GdFeO3-type LaVO3, -0.5% biaxial strain in the (001) plane / DFT (PBE) / magnetic moment per atom 0.40 μB per atom
LaCrGe3 (space group P63/mmc), -1.5% uniaxial strain along [11-20] / vdW-DF-cx / magnetic moment per atom 0.27 μB per atom [observed: unstrained LaCrGe3 (hexagonal, P63/mmc): saturation moment per atom = 0.24 μB (magnetization)]
CuFe (space group #187) / DFT (PBE) / magnetic moment per atom 1.16 μB per atom [observed: CuFe (alloy, Fm-3m): saturation moment per atom = 1.162 μB (0 K, saturation magnetization)]
Cu3O4 (space group #227), on the lattice of Co3O4 / DFT (PBEsol) / magnetic moment per atom 0.29 μB per atom
MnSe (space group #36) / PBE+U / magnetic moment per atom 0.00 μB per atom
W3VSe4Te4 (space group #156) / rSCAN / magnetic moment per atom 0.08 μB per atom
GdZnPO (space group #166), +1% uniaxial strain along [1-100], other dimensions held / DFT (PBE) / magnetic moment per atom 1.75 μB per atom
FeB-type MnB / r2SCAN meta-GGA / magnetic moment per atom 1.02 μB per atom [observed: saturation moment per atom = 0.96 μB (extrapolated to 0 K)]
ZrNbFe4 (space group F-43m) / DFT (PBEsol) / magnetic moment per atom 0.92 μB per atom
ordered Na0.5Li0.5Mn2S4 (space group #216), at 15 GPa / r2SCAN meta-GGA / magnetic moment per atom 0.72 μB per atom
Cd2CoBiO6 (space group #36) / r2SCAN meta-GGA / magnetic moment per atom 0.40 μB per atom
Hg3V5O14 (space group #157) / PBE+U / magnetic moment per atom 0.02 μB per atom